crystal  space group  case  method  remark  result  measured
WAlO4  No. 12  palladium-for-aluminum substitution, 1/8 substitution  DFT-HSE06  doubtful: it includes the strain energy of another functional's geometry  substitution energy 8.13 eV  -
Ti3Se  P1  S substituting for Se, 1 in 8  DFT-PBEsol  doubtful: it relaxed to a cell whose proportions differ from the given one's by over 8%  near-Fermi-level density of states (DOS, window half-width ≈ 0.4 eV) 0.872 states/eV per atom  -
Sc4In2AlN7  No. 8  neutral indium-site vacancy (site 2 of 2), 42-atom supercell  DFT-r2SCAN  doubtful: the moment doesn't fit the electron count, so bands are partly filled on this k-mesh  total magnetic moment per cell 2.296 μB; maximum local spin moment 0.467 μB  -
Li5Tl2  No. 166  neutral lithium-site vacancy (site 1 of 3), supercell of 28 atoms, under lithium-rich conditions  DFT-r2SCAN  -  defect formation enthalpy ΔHf 0.79 eV  -
HfCrP  -  (001) slab, around 8 angstroms thick, outermost hafnium swapped out for iron  DFT (LDA)  -  near-Fermi-level density of states (DOS, window half-width ≈ 0.2 eV) 0.868 states/eV per atom; maximum local spin moment 0.000 μB  -
MgIn2Ga9  No. 123  neutral gallium-site vacancy (site 1 of 4), 24-atom cell, chemical potentials of the pure elements  DFT-r2SCAN  doubtful: it relaxed to a cell whose proportions differ from the given one's by over 8%  defect formation enthalpy ΔHf 0.06 eV  -
In4Ga3Sb7  No. 146  sulfur-for-antimony substitution (site 2 of 3), 1/14 substitution  DFT-r2SCAN  -  calculated gap between the highest occupied and lowest unoccupied levels 0.000 eV  -
La2Y2Lu2O9  No. 164  -  DFT-r2SCAN  -  calculated widest DOS gap near the Fermi level EF 4.277 eV; calculated gap between the highest occupied and lowest unoccupied levels 4.277 eV  -
Ti2Rh  No. 139  palladium-for-rhodium substitution, 1/9 substitution  r²SCAN+SOC  doubtful  substitution energy 0.78 eV  -
Cd3ZnS4  Cc  neutral S vacancy (site 2 of 4), 32-atom cell  HISS  -  calculated widest DOS gap near the Fermi level EF 2.790 eV; calculated gap between the highest occupied and lowest unoccupied levels 2.790 eV  -
SrHf3N4  No. 194  neutral strontium self-interstitial, 48-atom cell, chemical potentials of the pure elements  DFT-r2SCAN  -  defect formation enthalpy ΔHf 9.99 eV  -
ZrGa2Al3  -  (001) slab, around 12 Å in thickness, indices relative to the ordered structure's axes, outermost Al exchanged for Zn  HISS  -  near-Fermi-level density of states (DOS, window half-width ≈ 0.2 eV) 0.274 states/eV per atom  -
PtPd2Tl  P4/mmm  -  DFT-r2SCAN  -  volume 16.7 Å3/atom  -
Ca3Mg2Cu2As4  No. 164  silver-for-copper substitution, 1/6 substitution  MS1  -  calculated widest DOS gap near the Fermi level EF 0.449 eV; calculated gap between the highest occupied and lowest unoccupied levels 0.449 eV  -
RhNiCu2  No. 166  -  DFT-PBEsol  without LO-TO splitting  maximum zone-center phonon frequency (no LO-TO splitting) 289 cm⁻¹  -
Cd5B3O9F  Cm  neutral B vacancy (site 2 of 2), 36-atom cell, from the pure elements  DFT-PBEsol  -  defect formation enthalpy ΔHf 7.98 eV  -
MgLaSn  No. 129  (100) surface plane, 13.8 Å thick film  DFT-r2SCAN  -  surface formation energy 0.96 J m-2  -
TaW6  No. 139  (001) surface plane, 11.1 Å thick film  DFT (LDA)  doubtful: it includes the strain energy of another functional's geometry  surface formation energy 4.86 J m-2  -
MgRuGa  -  (100) slab, slab thickness of about 10 Å, surface indexed in the ordered cell  DFT-HSE06  -  calculated energy band gap 0.00 eV  -
ZrCu2Zn  No. 225  neutral zirconium-site vacancy, 32-atom cell, chemical potentials of the pure elements  LAK  doubtful: it includes the strain energy of another functional's geometry  defect formation enthalpy ΔHf 0.96 eV  -
B-Ta2O5  No. 15  molybdenum-for-tantalum substitution, 25% Mo substitution  evGW@r²SCAN  -  calculated gap between the highest occupied and lowest unoccupied levels 2.071 eV  -
Ba6Sr2Pd  No. 225  -  DFT-PBEsol  -  Voigt–Reuss–Hill shear modulus 5.67 GPa; E_VRH 14.51 GPa; elastic stiffness constant C11 14.40 GPa; elastic stiffness constant C12 9.26 GPa; elastic stiffness constant C44 9.56 GPa; Poisson's ratio from the Hill-averaged bulk and shear moduli 0.280  -
Nb4VC2N3  No. 156  iron-for-vanadium substitution, 1/4 substitution  DFT-HSE06  -  substitution energy 3.16 eV  -
WMoGeSi3  No. 63  (010) surface plane, 11.9 Å thick film  DFT-r2SCAN  -  work function Φ 4.55 eV  -
BaCuSn2  No. 63  (001) surface plane, 9.2 Å thick film  DFT (LDA)  -  calculated energy band gap 0.00 eV  -
Ca2ZnGa6  No. 12  -  DFT-PBEsol  -  near-Fermi-level density of states (DOS, window half-width ≈ 0.4 eV) 0.333 states/eV per atom  -
Ta3NbIr2Al6  No. 156  -  PBEsol+DMFT  -  largest screened d-shell local moment in the paramagnetic phase 0.120 μB; largest instantaneous d-electron local moment 1.740 μB; mass enhancement m*/m 1.020  -
In3GaSe4  No. 8  lead-for-indium substitution (site 3 of 3), 1/12 substitution  r²SCAN+D3(BJ)  -  a-axis lattice constant 8.009 Å; lattice constant b 33.42 Å; cell length c 3.964 Å; average bond length at the dopant site (4 nearest neighbors) 2.815 Å; atomic volume change ΔΩ/Ω0 1.232 %  -
HfNb2TiO8  C2  neutral Nb vacancy, 36-atom cell  DFT-PBEsol  -  near-Fermi-level density of states (DOS, window half-width ≈ 0.4 eV) 0.205 states/eV per atom; maximum local spin moment 0.000 μB  -
Cs2LaBiSe4  No. 10  germanium-for-bismuth substitution, 1/4 substitution  DFT-r2SCAN  -  a-axis lattice constant 7.590 Å; lattice constant b 4.386 Å; cell length c 8.754 Å; average bond length at the dopant site (6 nearest neighbors) 2.810 Å; atomic volume change ΔΩ/Ω0 -1.507 %  -
Cs2Li3I5  No. 12  -  DFT-HSE06  -  a-axis lattice constant 16.84 Å; lattice constant b 4.735 Å; cell length c 11.04 Å; calculated density 3.840 g/cm³; avg. NN distance rNN 2.997 Å; lattice angle β of the conventional cell 115.2 °  a = 16.668, b = 4.721, c = 10.987 Å (on the paper's own axes)
Al3PAs2  No. 119  (100) surface plane, 4.0 Å thick film  DFT (LDA)  -  E_vac − E_CBM 4.00 eV  -